{"formula": "AlIn2ScN4", "sg": "C2/m, #12", "case": "neutral Al on the In site (Al_In), 32-atom cell, from the pure elements", "xc": "r²SCAN", "remark": "doubtful: it includes the strain energy of another functional's geometry", "energy of formation [eV]": -2.60}
{"formula": "In3P2As", "sg": "P3m1, #156", "case": "(11-20)-oriented surface, 8.5 Å film", "xc": "LDA", "calculated minimum direct band gap [eV]": 0.969}
{"formula": "monoclinic zinc tungstate", "experiment": "volume = 11.03 Å³/atom (diffraction)", "xc": "PET-MAD-S 1.6 (machine-learned potential)", "average volume per atom [Å^3/atom]": 10.9}
{"formula": "MoWTe4", "sg": "Cm, #8", "xc": "PBE+D3(BJ)", "lowest Γ-point phonon frequency excluding acoustic modes (imaginary reported as negative) [cm⁻¹]": 72.43}